DFT results

Calculations on CrGe2Se3 (space group Immm) with LDA yield a calculated E_gap of 0.00 eV. With HSE06@PBE, we obtain for MoSn₂ (space group P6₂22, hexagonal) a calculated E_gap of 0.64 eV. With rSCAN, we obtain for the (112̄0) surface of ordered Sc₀.₅Al₀.₅N (space group R3m, rhombohedral) (9.8 Å slab) a calculated E_gap of 2.31 eV. With HSE06@PBE, we obtain for the (112̄0) surface of PbSnSeTe (space group R3m, rhombohedral) (8.8 Å slab) a calculated E_gap of 1.17 eV. Calculations on the (010) surface of AlInGa₄As₆ (space group Cm, monoclinic) (6.1 Å slab) with HSE06@PBE yield a calculated E_gap of 0.78 eV. With HSEsol, we obtain for a sheet of WMoO4 (space group Cm) (5 layers) a calculated E_gap of 1.44 eV. With SCAN, we obtain for Hf₄Tl₃ (space group P6/mmm, hexagonal) a calculated E_gap of 0.00 eV. As measured, bulk Bi2S1.5Te1.5 (alloy, R-3m) has a band gap of 0.2 eV (ARPES at 10-80 K). Calculations on a freestanding sheet of ordered Bi₂S₁.₅Te₁.₅ (space group C2/m, monoclinic) (number of layers: 2) with HSE06 yield a calculated E_gap of 0.47 eV. Experiment gives BaZr0.5Ti0.5O3 (alloy, Pm-3m) a band gap of 3.3 eV (diffuse reflectance). Calculations on ordered BaZr₀.₅Ti₀.₅O₃ (space group Fm3̄m, cubic) with PBE+U yield a calculated E_gap of 2.44 eV. Calculations on the (110) surface of SiCO₄ (space group C222₁, orthorhombic) (13.3 Å slab) with HSE06@PBE yield a calculated E_gap of 5.16 eV. Calculations on the (100) surface of Ga₃PAs₂ (space group Imm2, orthorhombic) (7.9 Å slab) with HSE06@PBE yield a calculated E_gap of 1.71 eV. When GaP0.4As0.6 (alloy, F-43m) is measured, the band gap is 1.91 eV (300 K). With r2SCAN, we obtain for ordered GaP₀.₄As₀.₆ (space group Imm2, orthorhombic) a calculated E_gap of 1.40 eV.